Computed values

CHGNet 0.3.0+D3(BJ) (machine-learned potential) predicts that beta-Zn2V2O7 [C2/m] (P = 1.5 GPa) has a cell volume per atom of 12.1 Å³ per atom. As measured, Zn2V2O7 (C2/m) at ambient pressure has a volume of 12.71 Å³/atom (diffraction).

GGA-PBE gives Sc2MnRh5C2 [P4/mbm] a cell volume per atom of 13.2 Å³ per atom.